With optB88-vdW, we obtain for a two-dimensional crystal of monoclinic SnPtS<sub>4</sub> (No. 12) (3 layers) an electron affinity of 5.37 eV. With MACE-MPA-0 (machine-learned potential), we obtain for the (11-20) face of rhombohedral Li<sub>2</sub>NbBiO<sub>6</sub> (No. 148) (10.4 Å film) a γ<sub>surf</sub> of 0.67 J m⁻². With GGA-PBE, we obtain for orthorhombic BaCaSi<sub>4</sub> (No. 20) an electronic density of states near the Fermi level (within about 0.4 eV) of 0.225 states/eV per atom. Calculations on arsenic at the phosphorus position (As<sub>P</sub>) in cubic BaPtP (No. 198) (1 in 16) with r²SCAN yield a ΔE<sub>sub</sub> of 0.24 eV. With Stillinger-Weber (force field), we obtain for the (11-20) face of trigonal Cd<sub>2</sub>HgS<sub>2</sub>Se (No. 156) (8.5 Å film) a γ<sub>surf</sub> of 0.78 J m⁻². Calculations on a neutral selenium vacancy (V<sub>Se</sub>) (site 3 of 4) in trigonal NbMoSe<sub>4</sub> (No. 164) (36-atom cell) with PBE+D3(BJ) (remark: doubtful) yield an electronic density of states near the Fermi level (within about 0.4 eV) of 0.379 states/eV per atom. Calculations on the (10-10) face of trigonal HfZr<sub>2</sub>CN<sub>2</sub> (No. 164) (8.4 Å film) with GGA-PBE (remark: doubtful: it includes the strain energy of another functional's geometry) yield a γ<sub>surf</sub> of 2.71 J m⁻². With MS2, we obtain for the (110) surface of zinc-blende GaP (F-43m) (11.5 Å film) a VBM depth below vacuum of 5.58 eV. Experiment gives it an ionisation energy of 6.01 eV ((110) face). With GGA-PBEsol, we obtain for the (001) face of monoclinic Si (No. 12) (7.9 Å film, hydrogen-capped) an electron affinity of 4.02 eV. Calculations on nitrogen at the oxygen position (N<sub>O</sub>) (next to 2 Nb) in tetragonal Ba<sub>2</sub>FeNbO<sub>6</sub> (No. 123) (16.7% N) with BLYP yield an electronic density of states near the Fermi level (within about 0.4 eV) of 0.300 states/eV per atom, a near-E<sub>F</sub> spin polarization of -22.28 %, a net spin magnetic moment per cell of 3.466 Bohr magnetons and a highest spin magnetic moment among all atomic sites of 2.712 Bohr magnetons. Calculations on a neutral fluorine vacancy (V<sub>F</sub>) (site 1 of 3) in orthorhombic Mg<sub>3</sub>ZnF<sub>8</sub> (No. 71) (36-atom cell) with RPBE yield a net spin magnetic moment per cell of 1 Bohr magnetons and a highest spin magnetic moment among all atomic sites of 0.018 Bohr magnetons. Calculations on a sheet of SnGeSb4Te8 (C2/m) (1 layer) with rev-vdW-DF2 yield a formation energy of -0.10 eV atom⁻¹. With TPSS, we obtain for the (11-20) face of trigonal ScInN<sub>2</sub> (No. 156) (7.1 Å film) a theoretical energy gap of 1.40 eV. With r2SCAN+rVV10, we obtain for a slab cut parallel to the (100) plane of AgIn (about 7 Å thick (on the ordered crystal's own axes), with Bi for the outermost In) (remark: doubtful) an electronic density of states near the Fermi level (within about 0.2 eV) of 0.354 states/eV per atom. Calculations on the (110) face of tetragonal CsRbFCl (No. 99) (12.6 Å film) with SevenNet-l3i5+D3(BJ) (machine-learned potential) yield a γ<sub>surf</sub> of 0.17 J m⁻². Calculations on monoclinic In<sub>2</sub>ScAlN<sub>4</sub> (No. 8) with HSE06 yield a theoretical energy gap of 2.17 eV.